Computed values

Calculations on a film with its surfaces parallel to the (110) planes of ordered Sc0.5In0.5N (parent-cubic {100} orientation, thickness of about 9 Å, with replacement of the outermost scandium by aluminum) with PBEsol yield an electron affinity of 4.17 eV.
Calculations on an isolated sheet of Sb1 Sc1 Te3 (space group P2/m) (3 monolayers) with PET-OMAD-S+D3(BJ) (machine-learned potential) yield a cleavage energy of 0.66 J/m².
Experimentally, ZrOs (Pm-3m) has a = 3.263 Å (diffraction). Calculations on B2 ZrOs with PBE yield a lattice constant a of 3.282 Å.
Calculations on V substituting for Zr in TiZrS3Se (space group P3m1) (1 in 4) with rev-vdW-DF2 (remark: doubtful) yield a substitution energy of 2.37 eV.
Calculations on TaTi3Si4 (tantalum titanium silicide) (space group Pmmm) with LDA yield a density of states within about 0.4 eV of the Fermi level of 0.618 states/eV per atom.
Calculations on a substitutional O impurity at the N site (O(N)) in willemite-II Si3N4 (site fraction 1/16) with revPBE+D3(BJ) (remark: doubtful: it includes the strain energy of another functional's geometry) yield a substitution energy of 1.14 eV.
With PBEsol, we obtain for C1 Ge5 Si2 (11-20) (space group P3m1) (film thickness 7.5 Å) (remark: doubtful: the cells may differ in a second way, such as a distortion that only some of them made, so their differences needn't come from the stated change) a surface energy of 0.54 J/m².
Calculations on an isolated sheet of Sn3ZnO4 (tin zinc oxide) (space group Pmm2) (layer number N = 1) with r²SCAN+D3(BJ) yield a formation energy of -1.27 eV per atom.
With LDA, we obtain for As2 Bi1 Mg6 Sb1 (space group C2) a calculated widest gap near the Fermi level of 0.458 eV and a calculated gap between filled and empty levels of 0.458 eV.
As measured, Cu0.8Ni0.2 (alloy) has a band gap of 0 eV (metallic, no gap). With LDA, we obtain for the Ni-Cu compound NiCu4 (space group C2/m) a calculated band gap of 0.00 eV.
With r2SCAN, we obtain for the neutral Cr vacancy (V(Cr)) in FeCr2S4 (iron chromium sulfide) (space group Fd-3m) (supercell size: 28 atoms) a density of states within about 0.4 eV of the Fermi level of 0.273 states/eV per atom, a spin polarisation near the Fermi level of 80.87 %, a net spin moment of the cell of 2.017 μB and a largest spin moment on one atom of 3.317 μB.
Measurements on InSe (gamma, layered, R3m) find an optical gap of 1.9 eV (few layers, 2 layers, photoluminescence). With GLLB-SC, we obtain for an isolated sheet of InSe (indium selenide) (space group R3m) (2 monolayers) a calculated band gap of 1.95 eV.
Calculations on WN (tungsten nitride) (space group P6_3mc) with PBEsol yield a lattice constant a of 2.889 Å and a lattice constant c of 6.414 Å.
With r2SCAN, we obtain for neutral antisite Ru on the Si sublattice (Ru(Si)) in ordered RuGe0.75Si0.25 (space group R3) (supercell size: 32 atoms) a mean outward shift of the defect site's first shell of neighbours of 0.064 Å and a largest shift of a host atom of 0.309 Å.
Calculations on the neutral In vacancy (V(In)) (site 2 of 2) in In2GaSb3 (indium gallium antimonide) (space group P3m1) (supercell size: 24 atoms) with r²SCAN+SOC yield a density of states within about 0.4 eV of the Fermi level of 0.320 states/eV per atom.
With WC, we obtain for NbTi3O8 (space group Cmmm) a density of states within about 0.4 eV of the Fermi level of 0.495 states/eV per atom.
Calculations on ordered In0.75Ga0.25N (010) (space group Cm) (film thickness 8.6 Å) with optB88-vdW yield an electron affinity of 4.90 eV.
Calculations on ordered Ga0.8Al0.2P0.2As0.8 (100) (space group Imm2) (film thickness 4.0 Å) with PBEsol+D3 (remark: doubtful: the k-points may have missed a band edge, or a crossing of bands) yield a calculated band gap of 1.79 eV.
In experiments on Ca3NSb (Pm-3m), the volume is 22.87 Å³/atom (diffraction). Calculations on cubic antiperovskite Ca3NSb with PET-OMat-S+D3(BJ) (machine-learned potential) yield a volume of 22.2 Å³ per atom.
With rSCAN, we obtain for the (11-20) surface plane of BeZn2S3 (beryllium zinc sulfide) (space group P3m1) (film thickness 7.3 Å) an electron affinity of 3.02 eV.
Calculations on Br1 Cl8 Cs3 Mg3 (space group Cm) with PBEsol yield a hole mass (harmonic mean over directions) of 1.469 m_e and an energy of mixing from CsMgCl3 and CsMgBr3 in the R-3m structure of 1.600 meV/atom.
Calculations on a substitutional In impurity at the Al site (In(Al)) (site 3 of 5) in Ni-Cu-Al compound NiCuAl5 (space group R3m) (site fraction 1/20) with PBE yield a density of states within about 0.4 eV of the Fermi level of 0.390 states/eV per atom.
When AlSb (F-43m) is measured, the ionisation energy is 5.2 eV. Calculations on wurtzite AlSb (11-20) (space group P6_3mc) (film thickness 6.6 Å) with HSE06@PBE yield an ionization potential of 5.36 eV.
Calculations on the (11-20) surface of Al2PAs (space group R3m) (13.8 Å film) with PBEsol yield a mean distance to the nearest neighbour of 2.377 Å, a distance between the film's outermost nuclei of 12.48 Å and a shortest distance between two atoms of 2.323 Å.